Calculations on MnSnF₆ (Fm3̄m, cubic) with r2SCAN+U yield a volume of 16.9 Å³ per atom. Experimentally, MnSnF6 (R-3) has a volume of 14.93 Å³/atom (diffraction).

Calculations on Cs₄AsI (P2₁/m, monoclinic) with r2SCAN+rVV10 yield a volume of 46.9 Å³ per atom.

Calculations on 2H-WTe₂ (P6₃/mmc, hexagonal) with r2SCAN+D4 yield a volume of 28.4 Å³ per atom.

Calculations on Bi₂GeO₅ (Cmc2₁, orthorhombic) with r2SCAN meta-GGA yield a volume of 14.7 Å³ per atom. In experiments on it, the volume is 14.46 Å³/atom (diffraction).

With r2SCAN meta-GGA, we obtain for Ni2Si (Cmc21) a volume of 10.7 Å³ per atom. In the lab, Ni2Si (P63/mmc) shows a volume of 10.51 Å³/atom (diffraction).

Calculations on Na₂CdH₄ (Fddd, orthorhombic) with r2SCAN meta-GGA yield a volume of 14.3 Å³ per atom.

With optB86b-vdW, we obtain for La2GeI2 (R-3m) a volume of 37.0 Å³ per atom. When La2GeI2 (R-3m) is measured, the volume is 37.51 Å³/atom (diffraction).

With r2SCAN meta-GGA, we obtain for Cs3Mn2AuO4 (Pmna) a volume of 29.9 Å³ per atom.

With r2SCAN+rVV10, we obtain for Na₂Se (P6̄2m, hexagonal) a volume of 23.3 Å³ per atom. As measured, Na2Se (Fm-3m) has a volume of 26.31 Å³/atom (diffraction).

With r2SCANh, we obtain for Ba₂PdH₄ (P3m1, trigonal) a volume of 17.4 Å³ per atom.

Calculations on UPd₂Si₂ (I4/mmm, tetragonal) with r2SCAN meta-GGA yield a volume of 17.2 Å³ per atom. When it is measured, the volume is 17.67 Å³/atom (diffraction).

With r2SCAN meta-GGA, we obtain for LiNbN2 (Pmma) a volume of 11.6 Å³ per atom.